C4H6S4 (P21/c): calculated and measured properties

Volume: measured: 13.47 Å³/atom (293 K, diffraction) | calculated: HSE06+D3(BJ) 12.62 Å³/atom; r2SCAN+D3(BJ) 12.61 Å³/atom; r2SCAN+rVV10 12.5 Å³/atom; vdW-DF2 13.72 Å³/atom; rVV10 12.63 Å³/atom